crystal  space group  system  method  result  experiment
barium vanadium nitride Ba4VN4  P-1, No. 2  (0 1 1) slab  r²SCAN  WF 2.3 eV  -
Cr2TeO6  P42/mnm, No. 136  -  HSE06  mean atomic volume 10 Å³/atom  volume 10.35 Å³/atom (diffraction)
calcium aluminum germanide CaAl2Ge2  P-3m1, No. 164  -  HSE06 with spin-orbit coupling  ΔkW of the Weyl points nearest EF (HSE06) 0.00 Å⁻¹; log10 of the conduction electron concentration in cm⁻³ at 300 K (HSE06) 19.7  -
Co-Ru compound Co25Ru4  I-43m, No. 217  -  r²SCAN  E_f 0.0 eV atom⁻¹  -
Fe-Co compound Fe4Co  C2/m, No. 12  elements: metals  r²SCAN  minimum anti-site pair energy 0.01 eV  -
ThTi2O6 (thorium titanate)  C2/m, No. 12  -  derived from HSE06, and from the study of self-trapping (r²SCAN, with the carrier's self-interaction removed), with any spin-orbit correction  calculated band gap (including any spin-orbit correction) minus the self-trapped electron level depth 3.59 eV  -
HfNb2C3  Immm  (130) surface  r²SCAN  WF 3.4 eV  -
Ag16GaAl15Se8S24  P1, No. 1  (1 1 0) slab  r²SCAN  surface energy γ 0.6 J m-2  -